DFT results

cubic barium stannate by r2SCAN+D4 → longitudinal speed of sound 6.46 km/s, transverse speed of sound 3.81 km/s, Debye temperature 521 K [measured: longitudinal speed of sound = 6373 m/s (cubic, ceramic, ultrasonic pulse-echo), transverse speed of sound = 3333 m/s (cubic, single crystal, 298 K, flux-grown), Debye temperature = 497 K (cubic, single crystal, calorimetric, undoped, flux-grown, specific heat)]
C15 ZrV2 by DFT (r2SCAN) → longitudinal speed of sound 5.08 km/s, transverse speed of sound 2.41 km/s, Debye temperature 310 K [measured: Debye temperature = 219 K (Laves phase, calorimetric)]
LiCa3OsO6 (R-3c, #167) by r2SCAN+D4 → longitudinal speed of sound 6.17 km/s, transverse speed of sound 3.49 km/s, Debye temperature 503 K
Ti2CS MAX phase by LAK → longitudinal speed of sound 8.98 km/s, transverse speed of sound 5.52 km/s, Debye temperature 775 K [measured: longitudinal speed of sound = 8180 m/s, or 8.18 km/s (polycrystal), transverse speed of sound = 5.2 km/s (hexagonal 211 MAX phase, ceramic, 300 K, ultrasonic echo-pulse), Debye temperature = 611 K (211 MAX phase, calorimetric)]
diamond cubic silicon by SCAN → longitudinal speed of sound 9.13 km/s, transverse speed of sound 5.51 km/s, Debye temperature 665 K [measured: longitudinal speed of sound = 8430 m/s, or 8.43 km/s, transverse speed of sound = 5.84 km/s, Debye temperature = 645 K (diamond, 300 K)]
hcp cobalt (P63/mmc, #194) by DFT (LDA) → longitudinal speed of sound 6.81 km/s, transverse speed of sound 3.70 km/s, Debye temperature 569 K [measured: longitudinal speed of sound = 5.88 km/s (293 K), transverse speed of sound = 3000 m/s, Debye temperature = 380 K (hcp, 293 K, calorimetric)]
zinc-blende indium phosphide by vdW-DF2 → longitudinal speed of sound 4.43 km/s, transverse speed of sound 2.53 km/s, Debye temperature 272 K [measured: longitudinal speed of sound = 5.16 km/s, transverse speed of sound = 3.08 km/s, Debye temperature = 321 K]
rock-salt titanium nitride by SCAN → longitudinal speed of sound 10.3 km/s, transverse speed of sound 6.12 km/s, Debye temperature 952 K [measured: longitudinal speed of sound = 9.4 km/s (Brillouin scattering), transverse speed of sound = 5.72 km/s (Brillouin scattering), Debye temperature = 636 K (B1, calorimetric, computed per mole of metal atoms only, low-temperature specific heat)]
KOs2O6 (Fd-3m) by LAK → longitudinal speed of sound 5.94 km/s, transverse speed of sound 3.48 km/s, Debye temperature 470 K [measured: Debye temperature = 280 K (β-pyrochlore)]
boron carbide (B4C) (Cm, #8) by revTPSS → longitudinal speed of sound 14.1 km/s, transverse speed of sound 8.79 km/s, Debye temperature 1487 K [measured: B4C (R-3m): transverse speed of sound = 8.75 km/s (ceramic, hot pressed, 97% purity, 99% dense, average of seven samples, ultrasonic pulse-echo); B4C (rhombohedral, R-3m): longitudinal speed of sound = 13780 m/s (300 K, nominally B4C), Debye temperature = 1300 K]
YTe3 (Cmcm) by DFT (r2SCAN) → longitudinal speed of sound 3.14 km/s, Debye temperature 170 K [measured: Debye temperature = 183.8 K (single crystal, calorimetric, relaxation calorimetry)]
rhombohedral antimony (R-3m, #166) by r2SCAN+rVV10 → longitudinal speed of sound 3.45 km/s, transverse speed of sound 2.09 km/s, Debye temperature 208 K [measured: longitudinal speed of sound = 3.14 km/s (298 K), transverse speed of sound = 1.8 km/s (295 K), Debye temperature = 210 K (approximate value)]
Laves phase CsBi2 by RPBE → longitudinal speed of sound 2.18 km/s, transverse speed of sound 1.11 km/s, Debye temperature 107 K [measured: Debye temperature = 123 K (single crystal, calorimetric, low-temperature specific heat)]
chalcopyrite zinc tin arsenide by AM05 → longitudinal speed of sound 4.31 km/s, transverse speed of sound 2.45 km/s, Debye temperature 274 K [measured: transverse speed of sound = 2.49 km/s, Debye temperature = 271 K (chalcopyrite)]
rock-salt niobium carbide by optB88-vdW → longitudinal speed of sound 8.62 km/s, transverse speed of sound 5.14 km/s, Debye temperature 750 K [measured: Debye temperature = 790 K (calorimetric, T³ term of the low-temperature heat capacity)]
gamma′-trinickel aluminide (Pm-3m, #221) by DFT-PBE → longitudinal speed of sound 6.35 km/s, transverse speed of sound 3.44 km/s, Debye temperature 499 K [measured: Debye temperature = 467 K (Cu3Au type, calorimetric, from fit at 10 to 15 K)]
Na2Ti2Sb2O (I4/mmm) by BLYP → longitudinal speed of sound 4.25 km/s, transverse speed of sound 2.38 km/s, Debye temperature 280 K [measured: Debye temperature = 209 K (calorimetric, low-temperature heat capacity fit)]
face-centered cubic rhodium by BLYP → longitudinal speed of sound 5.73 km/s, transverse speed of sound 3.24 km/s, Debye temperature 436 K [measured: longitudinal speed of sound = 6.194 km/s (298 K), transverse speed of sound = 3470 m/s, Debye temperature = 480 K (0 K)]
B2 cesium bromide by optB86b-vdW → longitudinal speed of sound 2.61 km/s, transverse speed of sound 1.53 km/s, Debye temperature 149 K [measured: longitudinal speed of sound = 2.478 km/s (CsCl type, single crystal, 298 K, Hill average of single-crystal constants, ultrasonic pulse), transverse speed of sound = 1.393 km/s (CsCl structure, polycrystal, derived from elastic constants and density, VRH average), Debye temperature = 151 K]
chalcopyrite cadmium germanium arsenide by PBE+D3 → longitudinal speed of sound 4.16 km/s, transverse speed of sound 2.23 km/s, Debye temperature 251 K [measured: longitudinal speed of sound = 3.78 km/s, Debye temperature = 257 K (chalcopyrite, 4.2 K, from elastic constants)]
antiperovskite MgNi3C by vdW-DF2 → longitudinal speed of sound 5.70 km/s, transverse speed of sound 2.47 km/s, Debye temperature 351 K [measured: Debye temperature = 280 K (cubic anti-perovskite)]
half-Heusler titanium nickel tin by RPBE → longitudinal speed of sound 5.40 km/s, transverse speed of sound 3.06 km/s, Debye temperature 386 K [measured: Debye temperature = 417 K (calorimetric, low-temperature specific heat)]
C15 ZrZn2 (Fd-3m, #227) by revPBE+D3 → longitudinal speed of sound 5.35 km/s, transverse speed of sound 3.13 km/s, Debye temperature 412 K [measured: Debye temperature = 327 K (cubic Laves, MgCu2 type, calorimetric, low-temperature heat capacity)]
zinc-blende cadmium sulfide by OFR2 → longitudinal speed of sound 4.18 km/s, transverse speed of sound 1.83 km/s, Debye temperature 208 K [measured: CdS (P63mc): longitudinal speed of sound = 4.5 km/s (single crystal, 300 K, piezoelectrically active mode), transverse speed of sound = 1.8 km/s (300 K); CdS (wurtzite, P63mc): Debye temperature = 215 K (calorimetric, low-temperature limit)]
GdAgGe (P-62m, #189) by vdW-DF3-opt2 → longitudinal speed of sound 4.11 km/s, transverse speed of sound 2.35 km/s, Debye temperature 281 K
full-Heusler Ni2HfSn by AM05 → longitudinal speed of sound 4.62 km/s, transverse speed of sound 2.19 km/s, Debye temperature 294 K [measured: Debye temperature = 280 K (Heusler)]
Tl (P63/mmc) by DFT (LDA) → longitudinal speed of sound 2.06 km/s, transverse speed of sound 0.742 km/s, Debye temperature 80.5 K [measured: longitudinal speed of sound = 1630 m/s (hcp), transverse speed of sound = 480 m/s, Debye temperature = 78 K (hcp)]
W (Im-3m) by DFT (r2SCAN) → longitudinal speed of sound 5.30 km/s, transverse speed of sound 2.91 km/s, Debye temperature 384 K [measured: longitudinal speed of sound = 5410 m/s (polycrystal, drawn), transverse speed of sound = 2.89 km/s (polycrystal, 295 K), Debye temperature = 310 K (bcc, mean value)]
rock-salt silver chloride by r2SCAN+D4 → longitudinal speed of sound 3.38 km/s, transverse speed of sound 1.23 km/s, Debye temperature 146 K [measured: longitudinal speed of sound = 3.132 km/s (rock salt, 293 K, Hill average of single-crystal constants, ultrasonic pulse), transverse speed of sound = 1.194 km/s (rock salt, 293 K, Hill average of single-crystal constants, ultrasonic pulse), Debye temperature = 180 K (calorimetric, fit at T near theta/2)]
corundum-type titanium(III) oxide by r2SCAN+D3 → longitudinal speed of sound 8.87 km/s, transverse speed of sound 4.58 km/s, Debye temperature 701 K [measured: longitudinal speed of sound = 8.535 km/s (α-Al2O3 type, 296 K, Hill average of single-crystal constants, ultrasonic pulse), transverse speed of sound = 4.543 km/s (α-Al2O3 type, 296 K, Hill average of single-crystal constants, ultrasonic pulse), Debye temperature = 691.7 K (α-Al2O3 type (trigonal), single crystal, 296 K, from elastic constants, from Hill average moduli, ultrasonic pulse)]
B20 iron monosilicide by optB86b-vdW → longitudinal speed of sound 8.05 km/s, transverse speed of sound 4.75 km/s, Debye temperature 706 K [measured: Debye temperature = 680 K (B20, from elastic constants)]
ThCr2Si2-type LaPd2As2 by rev-vdW-DF2 → longitudinal speed of sound 4.23 km/s, transverse speed of sound 2.04 km/s, Debye temperature 252 K [measured: Debye temperature = 261 K (ThCr2Si2 type, collapsed tetragonal, calorimetric)]